DFT results

formula & space group & functional & remark & E_form [eV/atom] & expt. \\
\hline
VTaGe4 & C2/m & r²SCAN+SOC & - & -0.10 & - \\
Nb₃VNi₄ & I4mm & PBEsol & - & -0.14 & - \\
Mg₄GaSn & P4/mmm & vdW-DF2 & - & -0.13 & - \\
InB3As2Sb2 & C2 & r2SCAN & - & 0.26 & - \\
AuSbS₂ & P1̄ & LDA & doubtful: it includes the strain energy of another functional's geometry & -0.14 & - \\
Sc2In2Y3N7 & R3m & LDA & doubtful: it includes the strain energy of another functional's geometry & -1.58 & - \\
Au₂ZnAsS₄ & I4̄2m & PET-OMAD-S (machine-learned potential) & - & -0.06 & - \\
Pb2SeTe & I-42d & HSE06 & - & -0.32 & - \\
Mg₆LaZr & P4/mmm & HSE06 & doubtful: it includes the strain energy of another functional's geometry & -0.01 & - \\
Hf₂Nb₂CN₂ & Imm2 & BEEF-vdW & - & -1.04 & - \\
half-Heusler HfPtGe & - & rev-vdW-DF2 & - & -0.96 & - \\
KNa2LaI6 & R3 & SevenNet-l3i5+D3(BJ) (machine-learned potential) & - & -1.67 & - \\
cubic perovskite strontium metasilicate & - & LDA & - & -3.22 & SrSiO3 (C2/c): formation enthalpy -1633.9 kJ/mol (298 K) \\
BeZn₄SeTe₄ & R3m & PBEsol & - & -0.42 & - \\
ordered PbS₀.₂₅Se₀.₇₅ & R3̄m & PET-MAD-S 1.6 (machine-learned potential) & - & -0.69 & - \\
Ti₄CuC₂Sb & P6̄m2 & PET-OMat-S (machine-learned potential) & - & -0.57 & - \\
KCuGaBO₄ & I4̄ & r2SCAN & - & -1.75 & - \\
Pt5SnP & P4/mmm & SCAN & - & -0.42 & - \\
CaCoSn & P4/nmm & PBEsol & - & -0.35 & - \\
TiCr₃N₄ & Pm3̄m & MACE-MPA-0 (machine-learned potential) & not the ground state & -0.74 & - \\
Sr₆SnO₈ & Fm3̄m & r2SCAN & - & -2.79 & - \\
Ca₃MgO₄ & Cmmm & MACE-MPA-0 (machine-learned potential) & - & -2.96 & - \\
Mg₂ZnS₃ & P3̄m1 & PBEsol & - & -1.17 & - \\
Zn₃Se₂Te & P3m1 & HSE06 & - & -0.76 & - \\
Ta₂NbPt₃Al₆ & Cmmm & HSE06 & - & -0.73 & - \\
Mg₃SnO & Pm3̄m & LDA & - & -1.21 & - \\
NaGeP & P6₃mc & HSE06 & doubtful: it includes the strain energy of another functional's geometry & -0.31 & - \\
In3BP3Sb & Amm2 & AM05 & doubtful: it includes the strain energy of another functional's geometry & 0.00 & - \\
TiNbWAl & P4mm & vdW-DF3-opt2 & - & -0.23 & - \\
yttrium monoantimonide & P6₃/mmc & BLYP & doubtful: it relaxed to a cell whose proportions differ from the given one's by over 8% & -1.04 & YSb (Fm-3m): formation enthalpy -249.3 kJ/mol (powder, high-temperature direct synthesis calorimetry) \\
MgHg4S3Te2 & R3m & r²SCAN+SOC & doubtful: it includes the strain energy of another functional's geometry & -0.37 & - \\
LiZnSH & R3̄m & optB88-vdW & - & -0.74 & - \\